Simulation summary

MgCd2SeTe2 (space group Cm) by PET-MAD-S 1.6 (machine-learned potential) -> min. optical phonon freq. at Γ (imag. as negative) 36.94 cm⁻¹
Sc3GaAl2N6 (scandium gallium aluminum nitride) (space group P-3m1) by r2SCAN -> bulk modulus B 233 GPa
Ruddlesden–Popper K2SrTa2O7, under 6 GPa by r2SCAN -> mean atomic volume 14 Å³/atom [measured: K2SrTa2O7 (I4/mmm) at ambient pressure: volume 14.42 Å³/atom (diffraction)]
CdTlPSe (space group R3m) by mBJ -> computed smallest direct gap 0.335 eV
Na2CdHfSe2Te2 (space group Fmm2) by PBEsol (remark: without LO-TO splitting) -> ω_max(Γ) 226 cm⁻¹
RePtMo2S8 (rhenium platinum molybdenum sulfide) (space group P-6m2) by rVV10 -> mean atomic volume 19 Å³/atom
Sb6S3Se2Te4 (space group Cm) by HSE06+D3(BJ) -> computed bandgap 0.4 eV
Mg3Sn2Te5 (magnesium tin telluride) (space group C2/m) by r²SCAN+SOC -> electron effective mass m* 0.25 mₑ